DFT results

tetragonal Ba₄SbTe₂I (I4/mmm, tetragonal); vdW-DF-cx (remark: without LO-TO splitting); highest phonon wavenumber at q = 0 (without LO–TO splitting) 128 1/cm
hcp Ag (P63/mmc), +4.5% shear strain between [0001] and [11-20]; hybrid DFT (HSE06) (remark: without LO-TO splitting); highest phonon wavenumber at q = 0 (without LO–TO splitting) 164 1/cm
monoclinic In₃AsS₃ (Cm, monoclinic), uniaxial strain ε = +3% along [001]; hybrid DFT (HSE06) (remark: without LO-TO splitting); highest phonon wavenumber at q = 0 (without LO–TO splitting) 350 1/cm
tetragonal AgHg₂GaTe₄ (I-42m, tetragonal); BEEF-vdW (remark: without LO-TO splitting); highest phonon wavenumber at q = 0 (without LO–TO splitting) 170 1/cm
tetragonal Al₄NSb₃ (I-42m, tetragonal); MACE-MPA-0 (machine-learned potential) (remark: without LO-TO splitting); highest phonon wavenumber at q = 0 (without LO–TO splitting) 504 1/cm
orthorhombic Pb₂Ge₃C (Imm2, orthorhombic); DFT (r2SCAN) (remark: without LO-TO splitting); highest phonon wavenumber at q = 0 (without LO–TO splitting) 608 1/cm
tetragonal BaPtAl₆ (P4/mmm, tetragonal); SOGGA (remark: without LO-TO splitting); highest phonon wavenumber at q = 0 (without LO–TO splitting) 388 1/cm
Cd4S3Te (P-4m2); PET-OMat-S (machine-learned potential) (remark: without LO-TO splitting); highest phonon wavenumber at q = 0 (without LO–TO splitting) 261 1/cm
tetragonal LaMo₂Si₂C (P4/mmm, tetragonal), uniaxial strain ε = +1.6% along [110]; PET-OMAD-S (machine-learned potential) (remark: without LO-TO splitting); highest phonon wavenumber at q = 0 (without LO–TO splitting) 569 1/cm
monoclinic InBiSe (P2₁/m, monoclinic); HSE06+D3(BJ) (remark: without LO-TO splitting); highest phonon wavenumber at q = 0 (without LO–TO splitting) 219 1/cm
tetragonal MoPt₂Al (P4/mmm, tetragonal); AM05 (remark: without LO-TO splitting); highest phonon wavenumber at q = 0 (without LO–TO splitting) 335 1/cm
rhombohedral CsInBr₂ (R-3m, rhombohedral), +2.25% biaxial strain parallel to (0001), zero out-of-plane strain; DFT-PBEsol (remark: without LO-TO splitting); highest phonon wavenumber at q = 0 (without LO–TO splitting) 82 1/cm
tetragonal barium tungstate (BaWO₄) (I4₁/amd, tetragonal); DFT (r2SCAN) (remark: without LO-TO splitting); highest phonon wavenumber at q = 0 (without LO–TO splitting) 957 1/cm [experimental value: BaWO4 (I41/a): highest zone-centre phonon = 925 cm⁻¹ (spontaneous Raman)]
tetragonal NaH₂N (P-42₁m, tetragonal), -1.5% biaxial strain parallel to (001), zero out-of-plane strain; PBEsol+D3(BJ) (remark: without LO-TO splitting); highest phonon wavenumber at q = 0 (without LO–TO splitting) 3193 1/cm [experimental value: unstrained NaH2N (Fddd): highest zone-centre phonon = 3258 cm⁻¹ (powder, 295 K, Raman spectroscopy)]
thortveitite-type scandium pyrogermanate (C2/m, monoclinic); r2SCAN+D3(BJ) (remark: without LO-TO splitting); highest phonon wavenumber at q = 0 (without LO–TO splitting) 1039 1/cm
trigonal MgCd₃Hg₂Se₆ (P3m1, trigonal); N12 (remark: without LO-TO splitting); highest phonon wavenumber at q = 0 (without LO–TO splitting) 294 1/cm
triclinic BaLaZnNbO₆ (P1, triclinic); DFT-PBEsol (remark: without LO-TO splitting); highest phonon wavenumber at q = 0 (without LO–TO splitting) 741 1/cm
cubic MgPt₂In (Fm-3m, cubic); DFT-PBEsol (remark: without LO-TO splitting); highest phonon wavenumber at q = 0 (without LO–TO splitting) 264 1/cm
orthorhombic TaW₂Mo (Imm2, orthorhombic); hybrid DFT (HSE06) (remark: doubtful: differences from other cells or methods may come from unequal k-meshes, smearings or other settings; without LO-TO splitting); highest phonon wavenumber at q = 0 (without LO–TO splitting) 257 1/cm
orthorhombic Ir₂RhAg (Pmm2, orthorhombic); PET-OMat-S (machine-learned potential) (remark: without LO-TO splitting); highest phonon wavenumber at q = 0 (without LO–TO splitting) 204 1/cm
tetragonal ditantalum silicide (Ta₂Si) (I4/mcm, tetragonal), ε_biax = +3% in the (001) plane; DFT-PBEsol (remark: without LO-TO splitting); highest phonon wavenumber at q = 0 (without LO–TO splitting) 461 1/cm
rhombohedral Hf₂BSe (R3m, rhombohedral); MACE-MPA-0 (machine-learned potential) (remark: without LO-TO splitting); highest phonon wavenumber at q = 0 (without LO–TO splitting) 456 1/cm
trigonal TiSnS₂Te₂ (P3m1, trigonal); r2SCAN+D3(BJ) (remark: without LO-TO splitting); highest phonon wavenumber at q = 0 (without LO–TO splitting) 340 1/cm
tetragonal Mo₂Ag₂Cu (I4mm, tetragonal); EAM (force field) (remark: doubtful: it relaxed to a cell whose proportions differ from the given one's by over 8%; without LO-TO splitting); highest phonon wavenumber at q = 0 (without LO–TO splitting) 204 1/cm